[r²SCAN] triclinic zirconium sulfide (Zr23S32) (space group No. 1): cell volume per atom = 20.3 Å³/atom
[r²SCAN] Zr5N4 (space group I4/m): cell volume per atom = 13.5 Å³/atom
[r²SCAN] HfGeSe (space group P4/nmm): cell volume per atom = 18.8 Å³/atom [measured: volume = 18.61 Å³/atom (diffraction)]
[r²SCAN] orthorhombic terbium iron boride (Tb3FeB7) (space group No. 63): cell volume per atom = 11.4 Å³/atom
[r²SCAN] tetragonal titanium tantalum carbide (TiTaC2) (space group No. 141): cell volume per atom = 10.6 Å³/atom
[r2SCAN+U+rVV10] triclinic MoBr2Cl3 (space group No. 2): cell volume per atom = 26.7 Å³/atom
[r2SCAN+U] Bi2FeGaO6 (space group R3): cell volume per atom = 12.4 Å³/atom
[r²SCAN] tetragonal palladium indium arsenide (Pd5InAs) (space group No. 123): cell volume per atom = 16.3 Å³/atom